First-principles data

Within HSE, double perovskite Ba2CdWO6 (space group No. 225) is found to have a calculated energy gap of 4.57 eV.
Within TM, CdZn3Hg2S5Se (space group Cm) (+3.6% biaxial strain in the (001) plane, other dimensions held) is found to have a calculated energy gap of 0.48 eV.
Within HSE, WTiPd4 (space group P4/mmm) is found to have a calculated energy gap of 0.00 eV.
mercury zinc telluride (HgZn4Te5) (space group No. 119) (+1.2% [100]/[001] shear strain) was studied in GGA-PBEsol, where its calculated energy gap equals 0.67 eV.
zinc tantalum oxide (ZnTa2O6) (space group No. 44) was studied in r2SCAN+rVV10, where its calculated energy gap equals 3.42 eV. As measured, ZnTa2O6 (Pbcn) has a band gap of 4.36 eV.
Within HSE, Ag2Sc2SeSTe2 (space group No. 1) (fixed Ag2In2SeSTe2 cell) is found to have a calculated energy gap of 2.18 eV.
lithium tin oxide (Li2SnO3) (space group No. 65) (under uniaxial strain of +1.2% in the [100] direction) was studied in HSE, where its calculated energy gap equals 4.12 eV.
Ti2Co (space group I4/mmm) (at 8 GPa) was studied in HSE, where its calculated energy gap equals 0.00 eV. When Ti2Co (Fd-3m) at ambient pressure is measured, the band gap is 0 eV (a metal, no gap).
Within vdW-DF-cx, Heusler Co2MnGa (space group No. 225) (ε_biax = +2% in the (111) plane, all other strains zero) is found to have a calculated energy gap of 0.00 eV. When unstrained Co2MnGa (L2_1 full Heusler, Fm-3m) is measured, the band gap is 0 eV (metallic, no gap).
monoclinic NaN3 was studied in rev-vdW-DF2, where its calculated energy gap equals 4.02 eV.
Within GGA-PBEsol, NiPd4Al5 intermetallic (space group No. 123) (fixed NiCu4Al5 cell) is found to have a calculated energy gap of 0.00 eV.
Within PBEsol+DMFT, Sr2NbO4 (space group I4/mmm) is found to have a calculated energy gap of 0.00 eV.
Within vdW-DF-cx, Li2YScSeS3 (space group No. 6) is found to have a calculated energy gap of 1.50 eV.
TiGa intermetallic (space group No. 123) (fixed TiAl cell) was studied in OFR2, where its calculated energy gap equals 0.00 eV.
Within HSE, HfNi6Ga (space group P4/mmm) is found to have a calculated energy gap of 0.00 eV.
Within optB88-vdW, HfTi2Al4 (space group I4/mmm) is found to have a calculated energy gap of 0.00 eV.